Calculated properties

Formula; Symmetry; System; experimental value; Theory; Remark; Result
NaPt₂Si₂; P4/nmm; without spin polarization; -; PBE; -; formation energy -0.6 eV/atom
Mo2CF2; P-3m1; -; -; r2SCAN+rVV10; -; "largest atomic moment 0.83 μB; magnetisation 0.00 T; lead of parallel spins over the best other order -66.3 meV per magnetic atom"
Ag₂BaMnV₂O₈; P3̄; -; -; r2SCAN+U; the magnetic order is undecided; "largest atomic moment 4.18 μB; magnetisation 0.30 T; lead of parallel spins over the best other order 0.0 meV per magnetic atom"
ZrCl₃; Pnna; -; -; r2SCAN+rVV10; -; computed least direct gap 0.07 eV
Ca2Al2(B2O5)(BO3)2; C2/c; -; -; DD-r2SCANH; -; excess of the least direct gap over the band gap by DD-r2SCANH 0.12 eV
CsZn₂InTe₄; P2; -; -; r2SCAN; -; computed band gap 1.3 eV
Sr2FeN2; I4/mmm; -; -; PBE; -; volume 19 Å³/atom
Li₂CN₂; P4₂/mnm; -; Li2CN2 (tetragonal, I4/mmm): density = 1.51 g/cm³; r2SCAN; -; "density 1.67 g/cm³; energy above competing phases 36 meV/atom; cohesive energy 4.80 eV/atom"
Ba₃P₂Se₈; P3̄m1; -; -; G0W0 from r2SCAN (with r2SCAN's spin-orbit coupling added); -; computed least direct gap by G0W0 with spin-orbit coupling 2.08 eV
LaAlCrS₄; I4/mcm; -; -; r2SCAN+rVV10; -; net magnetic moment 0.0 μB/atom
CaCr2As2; I4/mmm; -; -; r2SCAN; -; volume 19 Å³/atom
Cs₂LiThBr₆; R3̄m; -; -; r2SCAN+rVV10; -; computed least direct gap 0.32 eV
Ni₉P₈; Fm3̄m; -; -; PBE; -; net magnetic moment 0.0 μB/atom
CeNi₅Ga₃; Cmcm; -; -; r2SCAN; -; volume 15 Å³/atom
Rb2SnAs2; Ibam; -; volume = 36.15 Å³/atom (diffraction); r2SCAN; -; volume 37 Å³/atom
CaFe2O4-type BaGd₂O₄; -; -; -; HSE06; -; net magnetic moment 0.0 μB/atom
URh2As2; P4/nmm; -; -; r2SCAN; -; formation energy -0.8 eV/atom
ordered Hf₀.₈Zr₀.₂O₂; R3̄m; -; -; r2SCAN; -; computed least direct gap 4.19 eV
RaBaFeTeO6; Cccm; -; -; r2SCAN+U; -; "largest atomic moment 3.41 μB; magnetisation 0.00 T; lead of parallel spins over the best other order -23 meV per magnetic atom"
LiCaP; Pnma; -; -; HSE06; -; net magnetic moment 0.0 μB/atom
HgMoF₃; Pm3̄m; -; -; PBE; -; formation energy -1.5 eV/atom
Er₃Au; Pnma; -; -; r2SCAN; -; volume 27 Å³/atom
AuTeI; P2₁/c; -; -; PBE; -; formation energy -0.1 eV/atom
Ag2CrReO6; R-3; -; -; r2SCAN+U; -; volume 11 Å³/atom